formula; space group; case; expt.; method; result
L21 InPt2Sc; -; -; -; WC; "near-Fermi-level density of states (DOS, window half-width ≈ 0.2 eV) 0.459 states/eV per atom; mean Fermi velocity ⟨vF⟩ 7.436 10⁵ m/s"
SnSi3 (tin silicide); P-4m2, No. 115; +1.5% biaxial strain in the (001) plane; -; DFT-PBEsol; "transverse elastic wave velocity in the polycrystal 3.590 km s⁻¹; Debye temperature from elastic wave velocities 412.8 K"
zinc-blende ZnS; F-43m; -; hole mass 0.59 m_e (zincblende, 300 K); PW91; hole effective mass (harmonic mean over directions) 0.363 m₀
hcp Hf; P63/mmc; at 1.5 GPa; "Hf (P63/mmc) at ambient pressure: C13 66.1 GPa (single crystal, 298 K), C44 55.7 GPa, Poisson's ratio 0.281 (single crystal, Hill average of measured single-crystal constants), longitudinal speed of sound 3840 m/s (polycrystal); Hf (hcp, P63/mmc) at ambient pressure: C33 196.9 GPa (single crystal, 298 K, contains 4.1 mass% Zr), transverse speed of sound 2000 m/s, or 2 km/s"; DFT-PBEsol; "c13 78.23 GPa; c33 213.5 GPa; c44 51.20 GPa; polycrystalline Poisson's ratio ν (Hill average) 0.297; speed of sound (longitudinal, polycrystalline) 3.743 km s⁻¹; transverse elastic wave velocity in the polycrystal 2.013 km s⁻¹"